DFT results

1. Sn2As (P-3m1, trigonal), (01-11) surface plane: r²SCAN+rVV10 workfunction 4.24 eV
2. Ho4In2O9 (Cmc21, orthorhombic): the Hubbard-I limit (on PBEsol, with multiplets scaled to measurement) valency of the f-element ion within the Hubbard-I approximation 3, energy to transfer an electron from the valence band to the f shell (Hubbard-I) 6.0 eV